When CuMgN (F$\bar{4}$3m, no. 216) is calculated with PET-OMat-S (machine-learned potential), the C$_{11}$ is 213.5 GPa, the C$_{12}$ is 40.39 GPa and the C$_{44}$ is 0.19 GPa.

We ran PET-OMAD-S (machine-learned potential) on AlAg$_{2}$Ru$_{2}$As (P4mm, no. 99) and found that its C$_{11}$ is 179.5 GPa, its C$_{12}$ is 58.60 GPa, its C$_{13}$ is 107.2 GPa, its C$_{33}$ is 204.3 GPa and its C$_{44}$ is -48.87 GPa.

When SnAuCdLi (F$\bar{4}$3m, no. 216) is calculated with PET-OMat-S (machine-learned potential), the C$_{11}$ is 46.45 GPa, the C$_{12}$ is 53.99 GPa and the C$_{44}$ is 16.11 GPa.

When Sc$_{4}$MgP$_{4}$O (P$\bar{4}$3m, no. 215) is calculated with MACE-MPA-0 (machine-learned potential), the C$_{11}$ is 26.55 GPa, the C$_{12}$ is 112.1 GPa and the C$_{44}$ is 23.67 GPa.

When ScLaO$_{3}$ (P3m1, no. 156) is calculated with PBEsol (remark: doubtful: the cell is unstable against strain in DFT), the C$_{11}$ is 202.2 GPa, the C$_{12}$ is 157.7 GPa, the C$_{13}$ is 83.68 GPa, the C$_{33}$ is 142.2 GPa and the C$_{44}$ is 66.85 GPa.

When Zn$_{4}$Ni (I4/mmm, no. 139) is calculated with PBEsol (remark: doubtful: the cell is unstable against strain in DFT), the C$_{11}$ is 54.92 GPa, the C$_{12}$ is 87.12 GPa, the C$_{13}$ is 74.12 GPa, the C$_{33}$ is 133.9 GPa and the C$_{44}$ is -37.16 GPa.

When MoPbO$_{3}$ (Pm$\bar{3}$m, no. 221) (on the lattice of PbBiO3) is calculated with SevenNet-l3i5 (machine-learned potential), the C$_{11}$ is 42.68 GPa, the C$_{12}$ is 131.6 GPa and the C$_{44}$ is 31.90 GPa.

We ran PBE on AlIn$_{2}$N$_{2}$As (P3m1, no. 156) (remark: doubtful: the cell is unstable against strain in DFT) and found that its C$_{11}$ is 134.7 GPa, its C$_{12}$ is 61.91 GPa, its C$_{13}$ is 15.07 GPa, its C$_{33}$ is 40.80 GPa and its C$_{44}$ is -24.25 GPa.

We ran PET-OMAD-S (machine-learned potential) on TlZn$_{3}$PAs$_{2}$ (P$\bar{6}$m2, no. 187) and found that its C$_{11}$ is 86.79 GPa, its C$_{12}$ is 58.03 GPa, its C$_{13}$ is 45.38 GPa, its C$_{33}$ is 87.95 GPa and its C$_{44}$ is -4.78 GPa.

We ran MACE-MPA-0 (machine-learned potential) on Al$_{2}$Cu$_{2}$Ag$_{2}$Au$_{3}$ (P3m1, no. 156) and found that its C$_{11}$ is 170.9 GPa, its C$_{12}$ is 103.6 GPa, its C$_{13}$ is 88.39 GPa, its C$_{33}$ is 164.7 GPa and its C$_{44}$ is 7.39 GPa.

We ran PBEsol on FeCoPd2 (Fm-3m) (remark: doubtful: the cell is unstable against strain in DFT) and found that its C$_{11}$ is 130.9 GPa, its C$_{12}$ is 223.1 GPa and its C$_{44}$ is 107.9 GPa.

We ran PET-OMat-S (machine-learned potential) on Fe$_{2}$SbBr (R$\bar{3}$m, no. 166) and found that its C$_{11}$ is 51.97 GPa, its C$_{12}$ is 83.72 GPa, its C$_{13}$ is 27.42 GPa, its C$_{33}$ is 60.93 GPa and its C$_{44}$ is -7.76 GPa.

When SnPbP$_{2}$ (P3m1, no. 156) is calculated with PBE+D3(BJ) (remark: doubtful: the cell is unstable against strain in DFT), the C$_{11}$ is 67.28 GPa, the C$_{12}$ is 16.36 GPa, the C$_{13}$ is 5.49 GPa, the C$_{33}$ is 36.49 GPa and the C$_{44}$ is -8.45 GPa.

When body-centered cubic Ni is calculated with LDA (remark: doubtful: the cell is unstable against strain in DFT), the C$_{11}$ is 205.9 GPa, the C$_{12}$ is 252.7 GPa and the C$_{44}$ is 176.8 GPa.

When Co (Fm-3m) is measured, the C11 is 225 GPa (298 K), the C12 is 160 GPa (298 K), the C44 is 92 GPa (298 K) and the Poisson's ratio is 0.337 (β (fcc), 298 K). When Co (P63/mmc) is measured, the transverse speed of sound is 3000 m/s. When Co (hcp, P63/mmc) is measured, the longitudinal speed of sound is 5730 m/s (293 K). When fcc Co is calculated with PBE, the C$_{11}$ is 299.9 GPa, the C$_{12}$ is 185.8 GPa, the C$_{44}$ is 144.4 GPa, the ν$_{VRH}$ is 0.306, the longitudinal wave speed c$_{L}$ in a polycrystal is 6.301 km/s and the shear sound speed (polycrystalline) is 3.329 km/s.

When TiHfPb$_{2}$O$_{6}$ (Fm$\bar{3}$m, no. 225) is calculated with r2SCAN, the C$_{11}$ is 345.2 GPa, the C$_{12}$ is 114.8 GPa and the C$_{44}$ is -18.94 GPa.

When Ga$_{2}$S$_{3}$ (P$\bar{3}$m1, no. 164) (on the lattice of In2S3) is calculated with LDA (remark: doubtful), the C$_{11}$ is 53.93 GPa, the C$_{12}$ is 51.35 GPa, the C$_{13}$ is -4.04 GPa, the C$_{33}$ is -4.80 GPa and the C$_{44}$ is 5.48 GPa.

When Al6N5Sb (P3m1) is calculated with SevenNet-0 (machine-learned potential), the C$_{11}$ is 248.3 GPa, the C$_{12}$ is 114.5 GPa, the C$_{13}$ is 55.57 GPa, the C$_{33}$ is 123.0 GPa and the C$_{44}$ is -14.80 GPa.

When Sr$_{4}$GeBr$_{4}$ (P$\bar{4}$3m, no. 215) is calculated with PBEsol, the C$_{11}$ is 34.92 GPa, the C$_{12}$ is 19.20 GPa and the C$_{44}$ is -0.05 GPa.

When Au$_{2}$ThGe$_{2}$ (P4/nmm, no. 129) is calculated with SevenNet-0 (machine-learned potential) (remark: doubtful: it relaxed to a cell whose proportions differ from the given one's by over 8%), the C$_{11}$ is 125.3 GPa, the C$_{12}$ is 106.3 GPa, the C$_{13}$ is 107.2 GPa, the C$_{33}$ is 135.0 GPa and the C$_{44}$ is -14.89 GPa.

We ran PET-MAD-S 1.6 (machine-learned potential) on Ti$_{2}$P$_{4}$Te (P$\bar{6}$m2, no. 187) and found that its C$_{11}$ is 86.13 GPa, its C$_{12}$ is 92.61 GPa, its C$_{13}$ is 24.33 GPa, its C$_{33}$ is 170.3 GPa and its C$_{44}$ is 10.95 GPa.

We ran SevenNet-0+D3(BJ) (machine-learned potential) on NaSbS3 (R3c) and found that its C$_{11}$ is 67.53 GPa, its C$_{12}$ is 49.39 GPa, its C$_{13}$ is 33.18 GPa, its C$_{33}$ is 43.79 GPa and its C$_{44}$ is 2.33 GPa.

We ran PET-OMat-S (machine-learned potential) on YSbGa$_{4}$Al$_{2}$N$_{8}$ (I$\bar{4}$m2, no. 119) and found that its C$_{11}$ is 13.24 GPa, its C$_{12}$ is 292.3 GPa, its C$_{13}$ is 110.0 GPa, its C$_{33}$ is 185.4 GPa and its C$_{44}$ is -18.81 GPa.

When ZrSi2C2Sn (P3m1) is calculated with PET-OMAD-S (machine-learned potential), the C$_{11}$ is 168.0 GPa, the C$_{12}$ is 109.9 GPa, the C$_{13}$ is 67.38 GPa, the C$_{33}$ is 326.6 GPa and the C$_{44}$ is -296.3 GPa.

When Hf2W2AlC3 (P-3m1) is calculated with SevenNet-l3i5 (machine-learned potential), the C$_{11}$ is 256.9 GPa, the C$_{12}$ is 117.0 GPa, the C$_{13}$ is 117.8 GPa, the C$_{33}$ is 210.7 GPa and the C$_{44}$ is -6.22 GPa.

We ran revPBE+D3(BJ) on zinc-blende PbTe (F-43m) (remark: doubtful: the cell is unstable against strain in DFT) and found that its C$_{11}$ is 37.55 GPa, its C$_{12}$ is 39.20 GPa and its C$_{44}$ is -11.49 GPa.

When Sn3Ge3P8 (R3) is calculated with SevenNet-l3i5 (machine-learned potential), the C$_{11}$ is 29.59 GPa, the C$_{12}$ is 19.35 GPa, the C$_{13}$ is 28.56 GPa, the C$_{33}$ is 39.47 GPa and the C$_{44}$ is -1.50 GPa.

We ran PBE on AgNiIn$_{2}$ (F$\bar{4}$3m, no. 216) (remark: doubtful: the cell is unstable against strain in DFT) and found that its C$_{11}$ is 53.96 GPa, its C$_{12}$ is 82.61 GPa and its C$_{44}$ is 6.34 GPa.

When NbTiC$_{2}$ (P$\bar{6}$m2, no. 187) is calculated with PET-OMat-S (machine-learned potential), the C$_{11}$ is 364.9 GPa, the C$_{12}$ is 126.4 GPa, the C$_{13}$ is 146.9 GPa, the C$_{33}$ is 508.7 GPa and the C$_{44}$ is -12.12 GPa.

When face-centered cubic W is calculated with PBE (remark: doubtful: the cell is unstable against strain in DFT), the C$_{11}$ is 57.67 GPa, the C$_{12}$ is 399.8 GPa and the C$_{44}$ is -149.1 GPa.

When InBN$_{2}$ (P3m1, no. 156) is calculated with PET-OMat-S (machine-learned potential) (remark: doubtful: the cell is unstable against strain in DFT), the C$_{11}$ is -74.39 GPa, the C$_{12}$ is 400.4 GPa, the C$_{13}$ is 101.5 GPa, the C$_{33}$ is 491.8 GPa and the C$_{44}$ is 42.63 GPa.

We ran PET-OMat-S (machine-learned potential) on SrMn2Si2 (P4mm) and found that its C$_{11}$ is 74.41 GPa, its C$_{12}$ is 11.94 GPa, its C$_{13}$ is 36.57 GPa, its C$_{33}$ is 71.18 GPa and its C$_{44}$ is -26.04 GPa.